DFT results

MACE-MPA-0 (machine-learned potential) predicts that Mg4SSe2Te (P3m1) has a compression modulus of 46 GPa.
r2SCAN predicts that rock-salt InSe (Fm-3m) has a compression modulus of 58 GPa. When InSe (Fm-3m) is measured, the bulk modulus is 51.2 GPa (rock-salt, high-pressure phase, equation of state extrapolated to zero pressure, powder XRD).
PET-OMat-S (machine-learned potential) predicts that Mg10ZnPb (P-62m) has a compression modulus of 34 GPa.
PET-OMat-S (machine-learned potential) gives IrRh4Al5 (P4/m) a compression modulus of 196 GPa.
SevenNet-0 (machine-learned potential) gives BiFe6Ga (P-6m2) a compression modulus of 108 GPa.
MACE-MPA-0 (machine-learned potential) predicts that AlN3Sc2 (P-3m1) has a compression modulus of 214 GPa.
MACE-MPA-0 (machine-learned potential) predicts that CoFe6MnNi2 (P4mm) has a compression modulus of 153 GPa.
PET-OMat-S (machine-learned potential) predicts that CoCuFe3Pd (Amm2) has a compression modulus of 145 GPa.
PBEsol gives BiF12Li2P (P-1) a compression modulus of 22 GPa.
PET-OMat-S (machine-learned potential) predicts that Hf3N4V (Imm2) has a compression modulus of 262 GPa.
LDA gives fcc Co a compression modulus of 264 GPa. Measurements on Co (Fm-3m) find a bulk modulus of 182 GPa (300 K).
MACE-MPA-0 (machine-learned potential) gives TaNbSi4 (P2) a compression modulus of 241 GPa.